compound  symmetry  system  method  average volume per atom [A^3/atom]  lab value
CsTl2GaF6  P21/c  -  HSE06  20  -
KThF4  Pm  -  r²SCAN  16  -
BaCu$_2$Cd(CN)$_4$  P4/mmm  -  r²SCAN  20  -
lithium beryllium phosphide (LiBeP)  P4/nmm  -  HSE06  13  volume = 13.15 Å³/atom (diffraction)
Ti$_3$Co$_2$In$_3$ intermetallic  P-62m  -  r²SCAN  17  -
CaLu$_4$ON$_4$  I4/mmm  -  r²SCAN  13  -
barium lutetium indium bromide (BaLuInBr$_6$)  P-31c  -  PBE  41  -
KNaSnTe5  I4/mcm  -  r²SCAN  35  -
Ru$_3$Sn intermetallic  Pm-3n  NM calculation  r²SCAN  15  -
cesium cadmium oxide (Cs$_2$Cd$_6$O$_7$)  P4$_2$/mnm  -  r²SCAN  17  -
magnesium aluminum telluride (MgAl$_2$Te$_4$)  I-4  -  r²SCAN  33  -
beryllium manganese oxide (Be$_3$MnO$_4$)  P2$_1$  -  r²SCAN+U  8  -